AlB2-type YB2 [P6/mmm], at 4 GPa
functional: GGA-PBE
volume: 11.8 Å^3/atom
experimental value: YB2 (P6/mmm) at ambient pressure: volume 11.98 Å³/atom (diffraction)

hexagonal GaN
functional: DFT-LDA
computed minimum vertical band gap: 1.942 eV
experimental value: band gap 3.39 eV (wurtzite, 298 K)